Simulation summary

HSE06 predicts that orthorhombic AlB2N3 (Imm2, #44) has a theoretical energy gap of 4.52 eV.

HSE06 gives monoclinic Mg4ZnCdS6 (C2/m, #12) a theoretical energy gap of 2.65 eV.

PBEsol predicts that monoclinic BaS3 (barium trisulfide) (C2/m, #12) (in the BaSe3 lattice) has a theoretical energy gap of 0.00 eV. When BaS3 (P-421m) is measured, the optical gap is 2.6 eV (give or take 0.1, at room temperature, from a Tauc plot of transmittance, on a polycrystalline film).

HSE06 predicts that rhombohedral Ge7S5SeTe (R3m, #160) has a theoretical energy gap of 0.49 eV.

PBE0 predicts that KRbAu2 (P4/mmm) has a theoretical energy gap of 0.78 eV.

r²SCAN-L gives hexagonal Hf4InGaO2 (P-6m2, #187) a theoretical energy gap of 0.00 eV.

HLE16 gives tetragonal Sr4CaTe5 (I4/mmm, #139) a theoretical energy gap of 2.78 eV.

vdW-DF2 gives tetragonal MgFe2SiP (I4mm, #107) (in the CdFe2SiP lattice) a theoretical energy gap of 0.00 eV.